{"formula": "monoclinic CrCl3", "xc": "r2SCANh", "calculated min. direct gap [eV]": 3.67, "experiment": "optical gap = 3.1 eV (monoclinic layered, optical transmission)"}
{"formula": "hexagonal WC", "sg": "P-6m2", "xc": "HSE06", "ΔEf [eV per atom]": -0.18, "experiment": "formation enthalpy = -38 kJ/mol (298 K)"}
{"formula": "black orthorhombic CsPbI3", "xc": "HSEsol", "lattice parameter a [angstrom]": 8.945, "lattice constant b [angstrom]": 12.374, "c lattice constant [angstrom]": 8.426, "experiment": "a = 10.45, b = 4.796, c = 17.76 Å (single crystal, 295 K, single-crystal X-ray diffraction, on the paper's own axes)"}
{"formula": "α-BeH2", "case": "on the r2SCAN structure", "xc": "diffusion Monte Carlo", "binding energy per atom relative to free atoms [eV per atom]": 2.80}